Computed values

formula, symmetry, theory, result, experimental value
trigonal CuPbIO6, P312, DFT (r2SCAN), V/N 14 Å³/atom, -
orthorhombic MnK2O3, Cmcm, r2SCAN+rVV10, formation energy from the elements -1.9 eV per atom, -
tetragonal CoK2I4, P-421c, DFT (r2SCAN), mass density 3.17 g/cm3; formation energy with respect to competing phases 15 meV atom⁻¹; E_coh 2.73 eV per atom, -
tetragonal La2O2Te, I4/mmm, DFT (r2SCAN), V/N 22 Å³/atom, volume 22.13 Å³/atom (diffraction)
hexagonal MnRbCl3, P63/mmc, r2SCAN+U, maximum magnetic moment on an individual atom 4.47 μB; magnetic polarization J 0.00 T; E(lowest non-FM order) − E(FM) -28 meV per magnetic atom, "MnRbCl3 (phase not stated): ordered moment 3.9 μB (for Mn, 4.2 K, from (100)+(003)+(101) magnetic lines, neutron diffraction)"
orthorhombic SnAg2SrSe4, Ama2, HSEsol, calculated band gap 1.4 eV, -
HgMnSnSe4, P222, DFT (r2SCAN), formation energy from the elements -0.5 eV per atom, -
trigonal Mn2OsC6N6, P-31m, DFT (r2SCAN), maximum magnetic moment on an individual atom 4.23 μB; magnetic polarization J 0.00 T; E(lowest non-FM order) − E(FM) -12 meV per magnetic atom, -
monoclinic Y2O6S, C2/c, DFT (r2SCAN), mass density 4.79 g/cm3; formation energy with respect to competing phases -56 meV atom⁻¹; E_coh 6.09 eV per atom, -
rhombohedral V2CH, R-3m, DFT (PBE), V/N 8 Å³/atom, -
orthorhombic BeGd2B7, Pmc21, DFT (PBE), maximum magnetic moment on an individual atom 6.92 μB; magnetic polarization J 0.00 T; absolute value of the spin polarization at E_F 0.0 %; E(lowest non-FM order) − E(FM) -16 meV per magnetic atom, -
monoclinic Be2LiRbCl6, C2/c, DFT (PBE), magnetic moment per atom 0.0 μB per atom, -